First-principles data

Calculations on PdNiAg2 (Pmmm) (+0.8% biaxial strain in the (010) plane) with EAM (force field) yield a strain energy per atom of 0.646 meV/atom and an average in-plane stress (σxx + σyy)/2 (tensile > 0) of 0.830 GPa.
With Stillinger-Weber (force field), we obtain for Zn8S5Se3 (P3m1) (+2% uniaxial strain along [1-100]) a volume of 21.1 Å³/atom.
With SevenNet-0 (machine-learned potential), we obtain for Cs6O2BrI (P4/mmm) a bulk modulus K of 16 GPa.
Calculations on SnPbZrTiO6 (Imm2) (+1.2% biaxial strain in the (001) plane) with r2SCAN yield a volume of 13.7 Å³/atom.
Calculations on GeSiCSn (P3m1) with PBE yield a formation energy from the elements of 0.39 eV per atom.
With LDA, we obtain for Bi3SbS3Te3 (R3m) (+2% uniaxial strain along [1-100], other dimensions held) an effective mass of electrons of 0.32 m0.
With r²SCAN+D3(BJ), we obtain for Sb2Te3 (Immm) a N(E) within ~0.2 eV of EF of 0.606 states/eV per atom and an E − E(Pnma) of 116.6 meV/atom.
Calculations on orthorhombic OsB2 (Pmmn) with RPBE yield a volume of 9.3 Å³/atom. Experimentally, OsB2 (Pmmn) has a volume of 9.18 Å³/atom (diffraction).
Calculations on rutile HfO2 with LDA (remark: without LO-TO splitting) yield a highest Γ-point phonon frequency of 816 cm-1. In experiments on HfO2 (monoclinic, P21/c), the highest zone-centre phonon is 774 cm⁻¹ (highest Raman-active mode, Raman spectroscopy).
Calculations on YScIn2N4 (R-3m) (-1.5% uniaxial strain along [11-20]) with r2SCAN yield a mean transverse strain ε_trans of 0.387 %.
With GLLB-SC, we obtain for InGa2AlP4 (Cm) (-1% biaxial strain in the (010) plane) a calculated direct band gap of 2.553 eV.
Calculations on RuAs4 (P-1) with PBE yield a calculated energy gap of 0.39 eV.
With MACE-MPA-0 (machine-learned potential), we obtain for Fe (Fm-3m) a polycrystalline shear modulus in the Voigt-Reuss-Hill approximation of 75.69 GPa, a polycrystalline Young's modulus (Hill) of 162.8 GPa, an elastic stiffness c11 of 114.3 GPa, an elastic stiffness c12 of 38.63 GPa, an elastic stiffness c44 of 120.1 GPa and a polycrystalline Poisson's ratio ν (Hill average) of 0.075. Experimentally, Fe (Im-3m) has a shear modulus of 80 GPa (average value for common material) and a Young's modulus of 212 GPa (polycrystal, 293 K, flexural resonance). Experimentally, Fe (α, bcc, Im-3m) has a Poisson's ratio of 0.28.
With PBEsol, we obtain for AlNO4 (I-4) a calculated direct band gap of 6.453 eV.
With r2SCAN, we obtain for SnTe (Fm-3m) (on the lattice of GeTe) (remark: doubtful) a N(E) within ~0.2 eV of EF of 0.085 states/eV per atom.
Calculations on a 2D sheet of BiSb3S6 with PBE+D3(BJ) yield a calculated energy gap of 0.78 eV.
With PBEsol, we obtain for LiPdGaF6 (P-31c) a volume of 11.4 Å³/atom.
With PBEsol, we obtain for YInN2 (R-3m) a volume of 13.6 Å³/atom.
With PBEsol+SOC, we obtain for a 2D sheet of Hf3TiSe4Te4 a N(E) within ~0.2 eV of EF of 0.268 states/eV per atom.
Calculations on a 2D sheet of SnSSe with PBE (remark: doubtful) yield an ionization energy of 6.09 eV.
Calculations on a 2D sheet of Ge2SSe (-1% biaxial strain in its plane) with PBE+SOC yield an ionization energy of 4.60 eV.
With MACE-MPA-0 (machine-learned potential), we obtain for TiO2 (P42/mnm) (on the lattice of SnO2) a polycrystalline shear modulus in the Voigt-Reuss-Hill approximation of 63.96 GPa, a polycrystalline Young's modulus (Hill) of 153.5 GPa, an elastic stiffness c11 of 123.9 GPa, an elastic stiffness c12 of 25.19 GPa, an elastic stiffness c13 of 82.04 GPa and an elastic stiffness c33 of 240.8 GPa. In experiments on unstrained TiO2 (P42/mnm), the Young's modulus is 285.1 GPa (Hill average of measured elastic constants) and the C13 is 146 GPa. In experiments on unstrained TiO2 (rutile, P42/mnm), the shear modulus is 108.1 GPa, the C11 is 266 GPa (single crystal), the C12 is 176 GPa (single crystal, 293 K) and the C33 is 484 GPa (single crystal, 298 K, adiabatic).
Calculations on NbMoS4 (P-6m2) (+1.5% biaxial strain in the (0001) plane) with PBE+D3(BJ) yield a N(E) within ~0.2 eV of EF of 0.449 states/eV per atom, a strain energy per atom of 6.648 meV/atom and an average in-plane stress (σxx + σyy)/2 (tensile > 0) of 3.729 GPa.
With PBE, we obtain for wurtzite BeO (P63mc) a density of 2.956 g/cm3, a nearest-neighbor distance averaged over all atoms of 1.657 Å, a cell parameter a of 2.713 Å, a c of 4.407 Å and an avg. NN distance at the O site (4 neighbors) of 1.659 Å. Experiment gives it a density of 3.01 g/cm³ (theoretical density) and a = 2.698 Å.